Calculated properties

* Mn3P in I-4: r²SCAN largest atomic magnetic moment 3.41 Bohr magnetons, net magnetization 0.00 T, absolute spin polarisation at the Fermi level 0.00 %, energy of the lowest non-ferromagnetic order relative to the ferromagnetic state -56 meV per magnetic atom
* CrTa2S6 in P-31m: r²SCAN largest atomic magnetic moment 3.07 Bohr magnetons, net magnetization 0.27 T, absolute spin polarisation at the Fermi level 100 %, energy of the lowest non-ferromagnetic order relative to the ferromagnetic state 36 meV per magnetic atom
* MoVTi3 in P21/m: r²SCAN largest atomic magnetic moment 1.64 Bohr magnetons, net magnetization 0.00 T, absolute spin polarisation at the Fermi level 0.00 %, energy of the lowest non-ferromagnetic order relative to the ferromagnetic state -57 meV per magnetic atom
* FeGa2O4 in Imma: r²SCAN+U largest atomic magnetic moment 3.44 Bohr magnetons, net magnetization 0.00 T, energy of the lowest non-ferromagnetic order relative to the ferromagnetic state -22 meV per magnetic atom
* TiMnBa2O6 in R-3m: r²SCAN+U largest atomic magnetic moment 2.65 Bohr magnetons, net magnetization 0.00 T, energy of the lowest non-ferromagnetic order relative to the ferromagnetic state -6 meV per magnetic atom
* Fe4KSi3O12 in P1: r²SCAN+U largest atomic magnetic moment 3.89 Bohr magnetons, net magnetization 0.05 T, energy of the lowest non-ferromagnetic order relative to the ferromagnetic state -61 meV per magnetic atom
* VMgO3 in Pnma: r²SCAN+U largest atomic magnetic moment 0.78 Bohr magnetons, net magnetization 0.00 T, energy of the lowest non-ferromagnetic order relative to the ferromagnetic state -13 meV per magnetic atom
* MgFe2O9P2 in Pnma: r²SCAN+U largest atomic magnetic moment 4.00 Bohr magnetons, net magnetization 0.00 T, energy of the lowest non-ferromagnetic order relative to the ferromagnetic state -87 meV per magnetic atom
* MgCrVP2O8F2 in P-1: r²SCAN+U largest atomic magnetic moment 2.45 Bohr magnetons, net magnetization 0.00 T, energy of the lowest non-ferromagnetic order relative to the ferromagnetic state -1 meV per magnetic atom
* CuSiO3 in Pmma: r²SCAN+U+rVV10 largest atomic magnetic moment 0.74 Bohr magnetons, net magnetization 0.00 T, energy of the lowest non-ferromagnetic order relative to the ferromagnetic state -1.6 meV per magnetic atom
* OsInSr2O6 in P21/c: HSE largest atomic magnetic moment 1.44 Bohr magnetons, net magnetization 0.00 T, energy of the lowest non-ferromagnetic order relative to the ferromagnetic state -9 meV per magnetic atom; vs lab value: ordered moment 1.77 μB (for Os, by neutron diffraction)
* V3GaO8 in Cm: PBE0 largest atomic magnetic moment 0.70 Bohr magnetons, net magnetization 0.00 T, energy of the lowest non-ferromagnetic order relative to the ferromagnetic state -19 meV per magnetic atom
* FeB in Cmcm: r²SCAN largest atomic magnetic moment 1.99 Bohr magnetons, net magnetization 1.39 T, absolute spin polarisation at the Fermi level 48 %, energy of the lowest non-ferromagnetic order relative to the ferromagnetic state 40 meV per magnetic atom; vs lab value: FeB (Pnma): ordered moment 1.1 μB (for Fe, 4 K, magnetisation), saturation moment per atom 0.56 μB (extrapolated to 0 K)
* LuMnO3 in Pnma: r²SCAN+U largest atomic magnetic moment 3.34 Bohr magnetons, net magnetization 0.85 T, energy of the lowest non-ferromagnetic order relative to the ferromagnetic state 4 meV per magnetic atom; vs lab value: ordered moment 3.37 μB (for Mn, 8 K, neutron powder diffraction)
* Cr5B2P in I4/mcm: r²SCAN (remark: the magnetic order is undecided) largest atomic magnetic moment 1.29 Bohr magnetons, net magnetization 0.59 T, absolute spin polarisation at the Fermi level 13 %
* τ1-Al3Fe3Si2: r²SCAN largest atomic magnetic moment 1.63 Bohr magnetons, net magnetization 0.00 T, absolute spin polarisation at the Fermi level 0.00 %, energy of the lowest non-ferromagnetic order relative to the ferromagnetic state -19 meV per magnetic atom